MgZnO2 in P4/mmm, -1.2% biaxial strain in the (001) plane
functional: HSE06@PBE
calculated bandgap: 3.7 eV
measured: Mg0.5Zn0.5O (alloy): band gap = 4.5 eV (film, metastable solid solution)

wurtzite GeC in P6_3mc, (0001)-plane biaxial strain: -1%
functional: B3LYP
calculated bandgap: 4.1 eV

α-WB in I41/amd
functional: PBEsol
calculated bandgap: 0.0 eV
measured: band gap = 0 eV (a metal, no gap)

BAlP2 in P3m1
functional: PBE0@PBE
calculated bandgap: 1.7 eV

cubic Na3SbSe4, (001)-plane biaxial strain: +1.5%
functional: revPBE
calculated bandgap: 0.9 eV

cubic perovskite TaKO3, (001)-plane biaxial strain: -1.2%
functional: HSE06@PBE
calculated bandgap: 3.9 eV
measured: unstrained TaKO3 (Pm-3m): band gap = 3.5 eV (powder, diffuse reflectance)

Ga2InPAs2 in I-4m2
functional: r2SCAN
calculated bandgap: 0.8 eV

Zn2CaP2 in P-3m1, -3% [0001] uniaxial strain, lateral dimensions fixed
functional: BLYP
calculated bandgap: 0.7 eV